Computed values

We ran SCAN on Fe1 Mn1 Pt6 (P4/mmm) and found that its magnetic moment per atom is 1.16 μB per atom.

When Be2 Co1 Ni1 (Fm-3m) is calculated with MACE-MPA-0 (machine-learned potential), the lowest optical phonon frequency at Γ (imaginary shown as negative) is 226.4 cm⁻¹.

We ran GGA-PBE on As1 Ga6 P5 (Cm) and found that its cell length a is 13.16 Å, its b lattice parameter is 3.918 Å, its cell parameter along the c axis is 11.12 Å, its crystallographic density Dx is 4.169 g/cm^3, its average nearest-neighbor distance is 2.334 Å and its lattice angle β of the conventional cell is 115.7 deg.

When CaMnBi2 (P4/nmm) (+1.5% shear strain between [110] and [001]) is calculated with PW91 (remark: not the ground state), the electronic DOS in a window of about ±0.2 eV centered on the Fermi energy is 0.694 states/eV per atom, the near-EF spin polarization is -24.92 %, the highest spin moment of any atom is 4.059 μ_B, the E_strain is 0.387 meV/atom and the shearing stress (τ) is 0.293 GPa. Experiment gives unstrained CaMnBi2 (P4/nmm) an ordered moment of 3.73 μB (for Mn, 10 K, neutron powder diffraction).

We ran GGA-PBE on O9 Sr3 Ti2 Zr1 (P4/mmm) (+2.4% equibiaxial strain in (001)) and found that its cell length a is 4.133 Å, its cell parameter along the c axis is 11.87 Å, its crystallographic density Dx is 4.865 g/cm^3, its average nearest-neighbor distance is 2.161 Å, its minimum first-shell distance around O is 1.903 Å and its maximum first-shell bond length around oxygen is 2.102 Å.

We ran SevenNet-0 (machine-learned potential) on L10 TiGa (+1.6% equibiaxial strain in (001)) and found that its lowest optical phonon frequency at Γ (imaginary shown as negative) is 159.0 cm⁻¹.

We ran GGA-PBE on Ge1 O4 Pb1 Sr1 (P212121) (remark: doubtful: the k-points may have missed a band edge, or a crossing of bands) and found that its electron effective mass m* is 0.88 m_0.

When Na2PO8F (P3) is calculated with GGA-PBEsol (remark: doubtful), the electronic DOS in a window of about ±0.4 eV centered on the Fermi energy is 0.818 states/eV per atom.

When Ca2 N2 Zn1 (I4/mmm) (+2.4% biaxial strain in (001), no Poisson relaxation) is calculated with GGA-PBEsol, the hole eff. mass (directional harmonic avg.) is 0.776 m_0, the E_strain is 9.723 meV/atom and the half-trace of the in-plane stress tensor (compression negative) is 4.027 GPa.

When As1 Ga1 In4 P4 (R3m) is calculated with r²SCAN, the heat of formation is -0.37 eV atom⁻¹.

When Ag1 Bi1 Co1 Cu1 (P3m1) is calculated with GGA-PBEsol, the electronic DOS in a window of about ±0.2 eV centered on the Fermi energy is 0.803 states/eV per atom, the Fermi-surface average of vF is 2.512 10⁵ m/s, the near-EF spin polarization is -36.16 % and the highest spin moment of any atom is 1.044 μ_B.

When Ca3 Pb1 (Pm-3m) (+2% equibiaxial strain in (110)) is calculated with r²SCAN, the cell volume per atom is 33.3 A^3/atom.

We ran GGA-PBE on C8 Hf1 Ti5 W2 (C2/m) (applied [010]–[001] shear of +2.25%) and found that its electronic DOS in a window of about ±0.4 eV centered on the Fermi energy is 0.277 states/eV per atom, its E_strain is 3.414 meV/atom and its shearing stress (τ) is 4.607 GPa.

We ran HSE06@PBE on LuTa3O9 (P21/m) (-2.25% biaxial strain in the (100) plane) and found that its calculated minimum direct band gap is 5.563 eV.

When C6 Pb1 Si5 (P3m1) (-1.6% equibiaxial strain in (10-10)) is calculated with GFN1-xTB (tight binding), the E_strain is 8.144 meV/atom and the half-trace of the in-plane stress tensor (compression negative) is -6.821 GPa.

We ran GGA-PBEsol on Hf3Si3N8 (R3) (+0.5% uniaxial strain along [1-100]) and found that its cell volume per atom is 11.5 A^3/atom.